DFT results

| Crystal | Symmetry | Theory | Calculated band gap [eV] | expt. |
|---|---|---|---|---|
| Hg3Rb3Cl5 | P2/m | r2SCAN+rVV10 | 2.2 | - |
| Be2CuSc | R-3m | r2SCAN | 0.0 | - |
| Cu3NaS2 | Fd-3m | HSE06 | 2.4 | - |
| ZnHfB2O6 | R-3 | DD-RSH-CAM with spin-orbit coupling | 8.4 | - |
| Pt3SrNa2H9 | P-3m1 | r2SCAN | 0.0 | - |
| elpasolite GaKRb2F6 | - | HSE06 | 8.5 | - |
| RaLiF3 | Pm-3m | DD-r2SCANH with spin-orbit coupling | 11.5 | - |
| BaSr2Ti2O7 | I4/mmm | HSE06 | 3.3 | - |
| AcLiSbH | P3m1 | HSE06 | 1.9 | - |
| CdTiB2O6 | R-3 | HSE06 | 4.5 | - |
| Cs2Mo3As3 | P-6m2 | r2SCAN+rVV10 | 0.0 | - |
| NHF6 | I-42m | HSE06 | 5.9 | - |
| rhombohedral YOF | - | HSE06 | 6.6 | band gap = 7.2 eV (powder) |
| Lu2Si2O7 | C2/m | r2SCAN | 5.3 | optical gap = 7.15 eV (10 K, exciton peak in synchrotron VUV luminescence excitation) |
| wolframite-type TaScO4 | - | HSE06 | 5.8 | - |
| HgAg2GeF8 | P2/m | HSE06 | 2.8 | - |
| LiCu2(BF4)F4 | P21/c | r2SCAN+rVV10 | 0.7 | - |
| Pb2RaF6 | I4/mmm | r2SCAN+rVV10 | 4.3 | - |
| hexagonal In2ZnS4 | P6_3mc | HSE06 | 1.1 | band gap = 2.46 eV (powder, diffuse reflectance) |
| Ru3LuC | Pm-3m | r2SCAN | 0.0 | - |
| LiPd2H2 | Immm | r2SCAN | 0.0 | - |
| SiF2 | Pnma | r2SCAN+rVV10 | 2.3 | - |
| VMnCs2I6 | Fm-3m | r2SCAN+U | 1.7 | - |
| Ir3LuSi2 | P6/mmm | r2SCAN | 0.0 | - |